{"formula": "Al₈NAs₄Sb₃", "sg": "P3m1, no. 156", "xc": "DFT (PBEsol)", "density [g/cm^3]": 3.955, "mean distance to the closest neighbouring atom [Å]": 2.411, "unit-cell parameter a [Å]": 4.035, "length of lattice vector c [Å]": 26.64, "average distance from the Al site to the atoms in its nearest-neighbour shell [Å]": 2.476}
{"formula": "Sn₂S₃Se", "sg": "Cm, no. 8", "case": "(100)-plane biaxial strain: +1.5%", "xc": "PBE+D3(BJ)", "remark": "without LO-TO splitting", "top zone-centre optical mode [cm^-1]": 308}
{"formula": "Sc₂In₃Al₂N₇", "sg": "R3m, no. 160", "case": "+0.5% uniaxial strain parallel to [0001]", "xc": "r2SCAN meta-GGA", "electron effective mass [m₀]": 0.58}
{"formula": "cubic double perovskite Cs₂AgInBr₆", "xc": "revTPSS", "calculated direct band gap [eV]": 0.404, "measured": "optical gap 2.36 eV (powder, diffuse reflectance)"}
{"formula": "Mg₄H₇F", "sg": "Amm2, no. 38", "case": "-1.5% uniaxial strain parallel to [010]", "xc": "DFT (PBEsol)", "cell volume per atom [Å3/atom]": 10.0}
{"formula": "Co3Cr4O6F6", "sg": "I-43m", "xc": "PBE+U", "magnetic moment per atom [μ_B/atom]": 1.10}
{"formula": "SrHfI₂", "sg": "P3̄m1, no. 164", "xc": "DFT (PBEsol)", "formation energy per atom [eV/atom]": -0.61}
{"formula": "Pb₂ZrTiO₆", "sg": "P4mm, no. 99", "case": "(001)-plane biaxial strain: +1.6%", "xc": "PET-OMAD-S+D3(BJ) (machine-learned potential)", "energy relative to the unstrained structure [meV per atom]": 4.391, "⟨σ∥⟩ (tension positive) [GPa]": 3.416}
{"formula": "GeS2O6", "sg": "P21/c", "xc": "MACE-MPA-0 (machine-learned potential)", "frequency of the lowest Γ-point optical mode (negative values denote imaginary frequencies) [cm^-1]": 81.45}
{"formula": "MgTiO₃", "sg": "R3̄, no. 148", "case": "at the lattice parameters of MgSiO₃", "xc": "MACE-MPA-0 (machine-learned potential)", "elastic modulus C44 [GPa]": 119.1}
{"formula": "Se", "sg": "Pmma, no. 51", "case": "(100)-plane biaxial strain: +2.4%", "xc": "DFT-LDA", "cell volume per atom [Å3/atom]": 21.8, "measured": "unstrained Se (P21/c): volume 29.81 Å³/atom (299 K, diffraction)"}
{"formula": "CuO", "sg": "P42/mmc", "case": "-0.75% biaxial strain in the (001) plane", "xc": "PBE+D3(BJ)", "density of electronic states g(E) within roughly 0.2 eV on either side of the Fermi level [states/eV per atom]": 0.550, "Fermi velocity averaged over the Fermi surface [10⁵ m/s]": 3.009}